{"formula": "SrMg", "sg": "No. 221", "xc": "DFT (r2SCAN)", "average volume per atom [Å³/atom]": 37}
{"formula": "Ca4Fe", "sg": "Pm-3m", "xc": "DFT (r2SCAN)", "E_form [eV atom⁻¹]": 0.3}
{"formula": "HfSe", "sg": "No. 129", "xc": "rVV10", "DOS within ~0.4 eV of E_F [states/eV per atom]": 0.542, "frequency of the highest optical mode at Γ in the computed cell [cm⁻¹]": 208.0}
{"formula": "Ta2GaC MAX phase", "sg": "P63/mmc", "case": "-2.4% biaxial strain in the (0001) plane", "xc": "SevenNet-l3i5 (machine-learned potential)", "strain energy [meV atom⁻¹]": 12.02, "average in-plane stress (tensile positive) [GPa]": -5.617}
{"formula": "Hf3S3SeTe2", "sg": "P31m", "case": "+2.25% shear strain between [11-20] and [0001]", "xc": "r2SCAN+SOC", "computed E_g [eV]": 0.2}
{"formula": "ZrAuAl", "sg": "No. 187", "xc": "DFT-PBEsol", "E_form [eV atom⁻¹]": -0.7}
{"formula": "LaScIn2O6", "sg": "No. 148", "xc": "optPBE-vdW", "E_form [eV atom⁻¹]": -2.7}
{"formula": "Zn5Se2S2Te", "sg": "Imm2", "xc": "DFT (r2SCAN)", "bulk modulus B [GPa]": 66}
{"formula": "GaAl3As3Sb", "sg": "Pmm2", "xc": "DFT-PBEsol", "computed direct gap E_g,dir [eV]": 0.807}
{"formula": "K2CdSnS4", "sg": "I-42m", "case": "+1.5% biaxial strain in the (110) plane, other dimensions held", "xc": "DFT-PBEsol", "strain energy [meV atom⁻¹]": 2.406, "average in-plane stress (tensile positive) [GPa]": 1.001}
{"formula": "MgZn7S7Se", "sg": "No. 156", "case": "on the lattice of CdZn7S7Se", "xc": "optB88-vdW", "computed E_g [eV]": 1.8}
{"formula": "Y2SbSe", "sg": "P4/mmm", "xc": "DFT (r2SCAN)", "E_form [eV atom⁻¹]": -1.7}
{"formula": "Cu2Ge", "sg": "No. 225", "xc": "DFT (r2SCAN)", "lattice constant a [Å]": 5.620, "crystallographic density D_x [g/cm³]": 7.472, "average nearest-neighbor distance [Å]": 2.434}
{"formula": "Ba2ZrSnO6", "sg": "No. 123", "xc": "vdW-DF3-opt2", "m_h* (harmonic average over directions) [m_0]": 1.356}
{"formula": "Sn2Ge2S3Te", "sg": "No. 6", "xc": "DFT (LDA)", "m_h* (harmonic average over directions) [m_0]": 1.143}
{"formula": "V3Ag2", "sg": "No. 139", "xc": "DFT (LDA)", "DOS within ~0.2 eV of E_F [states/eV per atom]": 0.791}
{"formula": "HfSn2GeO8", "sg": "No. 65", "xc": "r2SCAN+rVV10", "average volume per atom [Å³/atom]": 11}
{"formula": "Ga3NP2", "sg": "No. 44", "case": "+1.6% biaxial strain in the (001) plane, other dimensions held", "xc": "MS-PBEl", "strain energy [meV atom⁻¹]": 6.415, "average in-plane stress (tensile positive) [GPa]": 3.102}
{"formula": "NiPtAg2O4", "sg": "No. 10", "case": "+3% uniaxial strain along [010]", "xc": "DSH", "computed direct gap E_g,dir [eV]": 2.445}
{"formula": "Cu3P2", "sg": "P-4m2", "xc": "DFT-PBEsol", "bulk modulus B [GPa]": 136}
{"formula": "NaBaAgPbSe4", "sg": "No. 82", "xc": "TM", "remark": "doubtful: it includes the strain energy of another functional's geometry", "E_form [eV atom⁻¹]": -0.8}
{"formula": "InGa3NAs3", "sg": "No. 6", "case": "+3% biaxial strain in the (010) plane", "xc": "r2SCAN+D3(BJ)", "average volume per atom [Å³/atom]": 21}
{"formula": "CsRbTeF6", "sg": "No. 143", "case": "+0.5% biaxial strain in the (0001) plane", "xc": "DFT-PBEsol", "remark": "without LO-TO splitting", "maximum zone-center phonon frequency (no LO-TO splitting) [cm⁻¹]": 504}
{"formula": "Zr4CP3", "sg": "No. 221", "xc": "MS0", "DOS within ~0.4 eV of E_F [states/eV per atom]": 0.374}
{"formula": "yttrium nitride", "sg": "No. 194", "xc": "DFT (r2SCAN)", "E_form [eV atom⁻¹]": -1.9, "measured": "YN (fcc, Fm-3m): formation enthalpy = -71.5 kcal/mol (298 K)"}
{"formula": "Li5BrI4", "sg": "I4/mmm", "xc": "DFT (LDA)", "remark": "doubtful", "m_h* (harmonic average over directions) [m_0]": 0.947}
{"formula": "Zr2TaSe4Te2", "sg": "No. 156", "xc": "rVV10", "DOS within ~0.2 eV of E_F [states/eV per atom]": 0.426, "Voigt–Reuss–Hill shear modulus [GPa]": 21.50, "Young's modulus (Voigt–Reuss–Hill average) [GPa]": 53.52, "stiffness matrix element C11 [GPa]": 91.77, "stiffness matrix element C12 [GPa]": 21.99, "stiffness matrix element C13 [GPa]": 14.54}
{"formula": "LaCuAl2Ga", "sg": "I4mm", "case": "-1.5% biaxial strain in the (001) plane", "xc": "DFT (r2SCAN)", "average volume per atom [Å³/atom]": 19}
{"formula": "TaNb2Ru6Pt3", "sg": "No. 12", "xc": "AM05", "remark": "doubtful: it includes the strain energy of another functional's geometry", "ΔE_mix vs. P4/mmm NbRu2Pt and P4/mmm TaRu2Pt [meV atom⁻¹]": 0.049}
{"formula": "silver aluminum telluride", "sg": "No. 31", "case": "-1.6% biaxial strain in the (100) plane", "xc": "rev-vdW-DF2", "average volume per atom [Å³/atom]": 31, "measured": "unstrained AgAlTe2 (I-42d): volume = 29.31 Å³/atom (diffraction)"}
{"formula": "TaRu2In", "sg": "No. 123", "xc": "DFT-PBEsol", "average volume per atom [Å³/atom]": 16}
{"formula": "MgCd4Se2Te3", "sg": "No. 119", "xc": "DFT (r2SCAN)", "computed direct gap E_g,dir [eV]": 1.249}